Calculated properties

trigonal ordered Zr0.5Ti0.5C (space group P-3m1), in the ZrTiN2 lattice | PBEsol+DMFT | largest lasting moment of a d shell in the paramagnet: 0.000 μB | largest instantaneous moment of a d shell: 1.480 μB | mass enhancement of the quasiparticles: 1.036
Ir3Ga2Al (space group P4/mmm) | GGA-PBEsol | bulk modulus: 245 GPa
tetragonal BaS2 (space group I4/mcm) | HSE | computed smallest direct gap: 2.657 eV
tetragonal MgIrZn (space group I4mm) | GGA-PBEsol | computed band gap: 0.0 eV
tetragonal MoSbBi (space group I4/mmm) | r2SCAN+rVV10 | computed band gap: 0.0 eV
cubic AgCuSb (space group F-43m), -4.5% isotropic strain within the (001) plane | BEEF-vdW | lowest optical phonon at the zone centre (negative if imaginary): 74.39 cm⁻¹
tetragonal Au2CdSnTe4 (space group I-42m) | DFT-LDA | density of states within about 0.2 eV of the Fermi level: 0.139 states/eV per atom
trigonal In4Ga2As3Sb3 (space group P3m1), -1% [1-100] uniaxial strain | r²SCAN | energy relative to the unstrained cell: 0.657 meV/atom | uniaxial stress, positive in tension: -0.701 GPa
ZrTi3O2S2 (space group P3m1) | SevenNet-0 (machine-learned potential) (remark: doubtful: it relaxed to a cell whose proportions differ from the given one's by over 8%) | elastic constant C11: 146.0 GPa | elastic constant C12: 121.6 GPa | elastic constant C13: 154.4 GPa | elastic constant C33: 220.2 GPa | elastic constant C44: 11.04 GPa
tetragonal ScRhCu2 (space group I4/mmm) | HSE | computed band gap: 0.0 eV
triclinic MnGeF6 (space group P-1) | r²SCAN | energy of formation: -2.8 eV/atom
tetragonal ordered Ga0.8Al0.2P0.8As0.2 (space group I-4m2) | r²SCAN | lowest optical phonon at the zone centre (negative if imaginary): 74.79 cm⁻¹
cubic Co3Si (space group Fm-3m) | DFT-LDA | density of states within about 0.2 eV of the Fermi level: 1.835 states/eV per atom | mean Fermi velocity: 1.666 10⁵ m/s | spin polarisation near the Fermi level: -73.77 % | largest spin moment on one atom: 1.365 μB
L12 MnNi3 (space group Pm-3m), +0.8% isotropic strain within the (001) plane | r²SCAN | volume: 11 Å³/atom; vs experiment: unstrained MnNi3 (Pm-3m): volume 11.60 Å³/atom (diffraction)
W3S8O (space group Cmmm) | HSE12s+SOC (remark: doubtful: the cell and its end members may not have kept one structure) | energy of mixing from WO3 and WS3 in the P6/mmm structure: 213.8 meV/atom
tetragonal HfCuNi (space group I4mm), in the HfPdNi lattice | GGA-PBEsol | density of states within about 0.2 eV of the Fermi level: 0.417 states/eV per atom | mean Fermi velocity: 4.717 10⁵ m/s | Drude plasma energy (mean over directions): 4.302 eV | Drude plasma energy (in the basal plane): 4.532 eV | Drude plasma energy (along c): 3.802 eV | resistivity times mean free path, ρλ (mean over directions): 13.75 10⁻¹⁶ Ω m²
orthorhombic Rh4Ni (space group Immm) | GGA-PBEsol (remark: without LO-TO splitting) | top optical phonon: 233 cm-1
monoclinic Gd2Si2O7 (space group C2/m), +1.5% biaxial strain parallel to (100), zero out-of-plane strain | rigid-ion Morse (force field) (remark: without LO-TO splitting) | top optical phonon: 962 cm-1
tetragonal K6S2Se (space group I4/mmm) | GGA-PBEsol | mean distance to the nearest neighbour: 3.206 Å | lattice constant a: 5.255 Å | lattice constant c: 22.33 Å | mean distance from the K site to its first shell of neighbours: 3.475 Å
tetragonal Sc2HfGa5 (space group I4mm) | GGA-PBEsol (remark: without LO-TO splitting) | top optical phonon: 270 cm-1
rhombohedral Be2Zn3Se4Te (space group R3m), -2% isotropic strain within the (11-20) plane | SevenNet-0+D3(BJ) (machine-learned potential) (remark: without LO-TO splitting) | top optical phonon: 536 cm-1
orthorhombic Ga (space group Cmcm), at a pressure of 9 GPa | GGA-PBEsol (remark: without LO-TO splitting) | top optical phonon: 238 cm-1; vs experiment: Ga (Cmce) at ambient pressure: highest zone-centre phonon 246 cm⁻¹ (Raman scattering)
rhombohedral ordered Mg0.4Hg0.4Zn0.2S (space group R3m) | HSE | volume: 23 Å³/atom
orthorhombic V6CN5 (space group Amm2) | r²SCAN | phonon-limited resistivity at 300 K: 21 μΩ cm
hexagonal CaAg2Sn3 (space group P6/mmm) | RPA@r2SCAN (remark: doubtful: it includes the strain energy of another functional's geometry) | energy of formation: -0.1 eV/atom
trigonal Mg2VI6 (space group P-31m) | rVV10 | bulk modulus: 21 GPa
orthorhombic YGa (space group Cmcm) | HSE | density of states within about 0.4 eV of the Fermi level: 0.564 states/eV per atom
half-Heusler NbIrGe, +3% [111] uniaxial strain | HSE | computed smallest direct gap: 1.844 eV
Rb2ZrCl6 (space group R-3), +3.6% biaxial strain in the (11-20) plane, other dimensions held | r2SCAN+D3(BJ) | mean distance to the nearest neighbour: 2.713 Å | shortest distance from Zr to its first shell of neighbours: 2.473 Å | longest distance from Zr to its first shell of neighbours: 2.481 Å
monoclinic MgCu2In2S5 (space group Cm), +1.5% isotropic strain within the (010) plane | r²SCAN | lowest optical phonon at the zone centre (negative if imaginary): 48.82 cm⁻¹
trigonal NaSrInF6 (space group P312), at a pressure of 10 GPa | r²SCAN | volume: 14 Å³/atom
A15 Nb3Pt (space group Pm-3n) | HSE | density of states within about 0.4 eV of the Fermi level: 0.791 states/eV per atom